DFT results

HfZrSi2O8 (Pmm2), at 7.5 GPa
functional: HSE03
calculated band gap: 3.86 eV

ordered Hf0.25Zr0.75N (P-3m1), P-3m1 ordered phase, 12% dissimilar pairs
functional: WC
calculated band gap: 0.00 eV

SrAl2TiO6 (I-42m)
functional: GW (G0W0 from PBE)
calculated band gap: 2.90 eV

baddeleyite TiO2, (001) biaxial strain, ε = +0.8%
functional: PBE
calculated band gap: 2.28 eV
observed: unstrained TiO2 (anatase, I41/amd): band gap = 3.26 eV

ZrSiO4 (Pmc21)
functional: PBE
calculated band gap: 4.37 eV
observed: ZrSiO4 (I41/amd): band gap = 7.1 eV (estimate from synchrotron-excited luminescence spectra)

ordered Zr0.5Ti0.5O2 (Cmmm)
functional: GW (G0W0 from PBEsol)
calculated band gap: 3.59 eV
observed: Zr0.5Ti0.5O2 (alloy, Pbcn): band gap = 3.65 eV (diffuse reflectance at room temperature)

ordered AlTe0.25Se0.25S0.5 (P3m1)
functional: HSEsol
calculated band gap: 1.31 eV

Sr3Ti2SnO9 (P4/mmm)
functional: HSE06
calculated band gap: 3.28 eV

Ti2TaMoSi4 (Pmm2), (001) biaxial strain, ε = -1.5%
functional: LDA
calculated band gap: 0.00 eV

In2GaP2As (Imm2)
functional: PBE+D3(BJ)
calculated band gap: 0.46 eV

ordered Ge1.5Si1.5N4 (R3), +0.5% [0001] uniaxial strain
functional: PBE
calculated band gap: 2.80 eV

ordered Ge0.5Si0.5O2 (Cmmm), lattice fixed to that of HfSiO4
functional: PBE
calculated band gap: 1.30 eV

stishovite (SiO2)
functional: revPBE
calculated band gap: 5.06 eV
observed: optical gap = 8.75 eV (single crystal, 290 K, optical absorption threshold)

AsCuS2 (P3m1)
functional: GW (G0W0 from PBE)
calculated band gap: 0.65 eV

Ga5AlN6 (P3m1)
functional: WC
calculated band gap: 2.23 eV

Pt3Cu (P-6m2)
functional: BLYP
calculated band gap: 0.00 eV